[r2SCAN] W3Co2Al3 (P-62m): atomic volume = 14.3 Å³ per atom
[r2SCAN] (100) MgMnCu2S4 surface (I-42m), 8.0 Å film: conduction band minimum below the vacuum level = 4.84 eV
[PBEsol] Ti2V3C4 (C2/m), Mn substituting for V (6-fold site), 1 in 9: DOS within ~0.4 eV of EF = 0.462 states/eV per atom, spin polarization near EF = 5.03 %, net spin magnetisation per cell = 1.498 μ_B, highest spin magnetic moment among all atomic sites = 1.422 μ_B
[WC] KMnVF6 (P312): computed bandgap = 0.00 eV
[LDA] Ti6PdIn (Pm-3): DOS within ~0.4 eV of EF = 1.331 states/eV per atom
[SevenNet-l3i5 (machine-learned potential)] Y6Mg3ZnGa2 (Cm): bulk modulus K = 52 GPa
[r2SCAN+SOC] Nb3B2 (P4/mbm), Sn replacing Nb (Sn_Nb) (6-fold site), 1 in 18 (remark: doubtful: it includes the strain energy of another functional's geometry): energy of substitution = 4.21 eV
[HSE06] (10-11) magnesium metagermanate ilmenite surface, 16.4 Å film: computed Eg^dir = 4.351 eV [measured: bulk MgGeO3 (Pbca): optical gap = 5.68 eV (polycrystal, 295 K, diffuse reflectance)]
[r2SCAN] BaMg6Zn4 (P-6m2): DOS within ~0.4 eV of EF = 0.384 states/eV per atom
[PBEsol] monazite-type BiPO4 (P21/c), Sb substituting for P, 1 in 4: computed widest gap in the density of states around EF = 2.854 eV, computed energy gap between occupied and unoccupied states = 2.854 eV [measured: undoped BiPO4 (P21/c): band gap = 3.87 eV (powder, diffuse reflectance)]
[r2SCAN+D4] FrTl2F7 (Cmmm), neutral H interstitial, 30-atom cell, from the pure elements: formation energy = 2.21 eV
[PET-OMat-S+D3(BJ) (machine-learned potential)] SrAuAs (P63/mmc), neutral vacancy on the Sr sublattice (V_Sr), 24-atom cell, from the pure elements: formation energy = 3.94 eV
[r2SCAN] (11-20) Cs4RbCuSb2 surface (R-3m), 12.7 Å film: average nearest-neighbor distance = 3.232 Å, height difference between the highest and lowest nuclei in the film = 10.99 Å, smallest interatomic separation = 2.495 Å
[MACE-MPA-0 (machine-learned potential)] Cs2NaAs (P63/mmc) (remark: doubtful: it relaxed to a cell whose proportions differ from the given one's by over 8%): GH = 5.67 GPa, Hill-averaged Young's modulus = 14.00 GPa, second-order elastic constant C11 = 20.35 GPa, second-order elastic constant C12 = 5.52 GPa, second-order elastic constant C13 = 5.03 GPa, second-order elastic constant C33 = 11.00 GPa
[LDA] Ru5Ni2Al7 (P4/mmm) (remark: doubtful: it includes the strain energy of another functional's geometry): formation enthalpy = -0.67 eV per atom
[r2SCAN] Sc4Pt2AgZn (R-3m), neutral vacancy on the Zn sublattice (V_Zn), 32-atom cell: average outward breathing displacement of the defect's nearest neighbours = -0.062 Å, maximum host-atom displacement = 0.074 Å